| Formula | Space group | Functional | Remark | Energy of formation [eV per atom] | experiment |
|---|---|---|---|---|---|
| PbAl₂C₂ | No. 164 | r2SCAN | - | 0.27 | - |
| LuAuSn | No. 186 | r2SCAN | - | -0.81 | - |
| SnSiO4 | Cmmm | LDA | doubtful: it includes the strain energy of another functional's geometry | -2.43 | - |
| CaCrS₄ | No. 141 | RPBE | doubtful: it includes the strain energy of another functional's geometry | -0.71 | - |
| C15 TaV₂ | No. 227 | WC | - | -0.10 | - |
| ScAg2In | Fm-3m | PET-OMAD-S (machine-learned potential) | - | -0.36 | - |
| BGaP₂ | No. 160 | r2SCAN | - | -0.23 | - |
| NbSiC₂ | No. 115 | PBEsol | - | 0.24 | - |
| WMoIrCu | Pmm2 | PBE | - | -0.02 | - |
| zinc telluride (ZnTe) | No. 160 | PET-OMAD-S (machine-learned potential) | - | -0.40 | ZnTe (F-43m): formation enthalpy -28.1 kcal/mol (298 K) |
| V₂WCN₂ | No. 156 | PBE | - | -0.75 | - |
| InGaNSb | R3m | PBE+D3(BJ) | - | 0.12 | - |
| Ge5C3 | P-43m | PBEsol | - | 0.59 | - |
| RuCoNiAl₃ | No. 99 | PBEsol | - | -0.65 | - |
| A15 trivanadium silicide | No. 223 | BLYP | - | -0.31 | formation enthalpy -36 kcal/mol (298 K) |
| rock-salt HfN | Fm-3m | PET-MAD-S 1.6 (machine-learned potential) | - | -1.91 | formation enthalpy -373.6 kJ/mol (298.15 K) |
| V₃NbN₄ | No. 221 | PET-OMat-S (machine-learned potential) | - | -0.98 | - |
| Ni₃Sc₂S₂ | No. 166 | MACE-MPA-0 (machine-learned potential) | - | -0.75 | - |
| Nb2C | P-3m1 | LDA | - | -0.53 | Nb2C (phase not stated): formation enthalpy -45.4 kcal/mol (298 K) |
| Mg₆SbAs₃ | No. 8 | optB88-vdW | - | -0.62 | - |
| rocksalt barium monosulfide | - | PBE | - | -2.12 | formation enthalpy -460 kJ/mol (298 K, tabulated standard enthalpy) |
| Nb₂ZrCN₂ | No. 156 | r2SCAN+SOC | - | -1.19 | - |
| GaAlSb₂ | No. 122 | PBEsol | - | -0.11 | - |
| Ta3HfC4 | I4/mmm | PBEsol | - | -0.78 | - |